- KNa2ZnF6 (P21/c): DFT-r2SCAN magnetic moment at the Zn site 0.31 μB
- Ti3Sn (No. 223): DFT-r2SCAN magnetic moment at the Ti site 0.84 μB, magnetic moment at the Sn site -0.05 μB
- Ti3V2As3 (No. 193): DFT-r2SCAN magnetic moment at the Ti site 0.22 μB, magnetic moment at the V site -0.18 μB
- CaPbCrCl6 (No. 9): r2SCAN+U+rVV10 magnetic moment at the Cr site 3.45 μB
- La3YMg (C2/m): DFT-r2SCAN magnetic moment at the Y site 0.23 μB
- MnFe3P2 (No. 26): DFT-r2SCAN magnetic moment at the Mn site 3.26 μB
- TiFe4Si2 (P42/mnm): DFT-r2SCAN magnetic moment at the Ti site -0.25 μB, magnetic moment at the Fe site 2.37 μB, magnetic moment at the Si site -0.06 μB
- La6TcO12 (No. 148): DFT-r2SCAN magnetic moment at the Tc site 0.56 μB
- Hf5MnRu4 (No. 123): DFT-r2SCAN magnetic moment at the Mn site 0.21 μB
- CeAmSe3 (Cmcm): r2SCAN+rVV10 magnetic moment at the Ce site 0.61 μB, magnetic moment at the Am site 6.24 μB
- MoFeCoNi (No. 119): DFT-r2SCAN magnetic moment at the Mo site -0.41 μB, magnetic moment at the Fe site 2.59 μB, magnetic moment at the Co site 1.16 μB, magnetic moment at the Ni site -0.10 μB
- Ba3Ru2TaO9 (No. 194): DFT-r2SCAN magnetic moment at the Ru site 0.26 μB
- Li2CrV(P2O7)2 (No. 1): r2SCAN+U magnetic moment at the Cr site 2.43 μB, magnetic moment at the V site 1.55 μB
- Ba2Sr3Zn7 (No. 189): DFT-r2SCAN magnetic moment at the Ba site 0.05 μB
- CsPuCl5 (No. 15): r2SCAN+rVV10 magnetic moment at the Pu site 3.82 μB
- LaAm5N6 (No. 12): DFT-r2SCAN magnetic moment at the La site 0.09 μB
- Sr3Fe2NbO9 (No. 164): r2SCAN+U magnetic moment at the Fe site 3.77 μB, magnetic moment at the Nb site 0.03 μB
- CuFeCr4S8 (No. 216): DFT-r2SCAN magnetic moment at the Cu site -0.11 μB, magnetic moment at the Fe site -3.47 μB, magnetic moment at the Cr site 2.70 μB; vs measured: ordered moment = 3.06 μB (powder, for Fe, neutron diffraction), ordered moment = 2.7 μB (for Cr, neutron powder diffraction)
- K2SrPaS4 (P2/m): r2SCAN+rVV10 magnetic moment at the Pa site 0.93 μB
- AgPbPuSe3 (No. 11): r2SCAN+rVV10 magnetic moment at the Pu site 4.81 μB
- NbMnPt6 (No. 123): DFT-r2SCAN magnetic moment at the Nb site 0.05 μB, magnetic moment at the Mn site 4.25 μB
- half-Heusler MnPtSn (No. 216): DFT-r2SCAN magnetic moment at the Mn site 4.08 μB, magnetic moment at the Pt site 0.04 μB, magnetic moment at the Sn site -0.09 μB; vs measured: ordered moment = 3.52 μB (cubic half-Heusler, for Mn, 2 K, powder neutron diffraction)
- BaAuVTe3 (No. 11): r2SCAN+rVV10 magnetic moment at the V site 2.29 μB
- MnW3(PO4)6 (No. 146): r2SCAN+U magnetic moment at the Mn site 4.20 μB
- Cs2NpBr4F2 (No. 12): r2SCAN+U magnetic moment at the Np site 2.53 μB
- Sr3Y2BiCu3FeO12 (No. 38): r2SCAN+U magnetic moment at the Fe site 3.71 μB
- Rb3PuV2O8 (No. 164): r2SCAN+U magnetic moment at the Pu site 4.35 μB, magnetic moment at the V site 0.04 μB
- Ba2PuPoO6 (No. 2): r2SCAN+U magnetic moment at the Pu site 3.57 μB
- CmTiO4 (No. 13): DFT-r2SCAN Cm magnetic moment 5.89 μB, magnetic moment at the Ti site 0.05 μB
- BaSr2CaPd (No. 123): DFT-r2SCAN magnetic moment at the Ba site 0.13 μB, magnetic moment at the Pd site 0.06 μB
- CsLiPuBr5 (No. 15): r2SCAN+rVV10 magnetic moment at the Pu site 4.80 μB
- BaSrRhO4 (No. 107): DFT-r2SCAN magnetic moment at the Rh site 0.56 μB